First-principles data

At the HSE06 level, orthorhombic Zn3Ca2 [Immm, orthorhombic] shows a bulk modulus B of 39 GPa. According to SevenNet-0 (machine-learned potential), RhCo8 [I4/mmm] has a bulk modulus B of 193 GPa. According to r²SCAN+D3(BJ), monoclinic Sb2Se3 [C2/m, monoclinic] has a bulk modulus B of 35 GPa. Measurements on Sb2Se3 (Pnma) find a bulk modulus of 30 GPa (powder, pressure-volume equation of state). At the PBEsol level, cubic VCsCl6 [F-43m, cubic] shows a bulk modulus B of 6 GPa.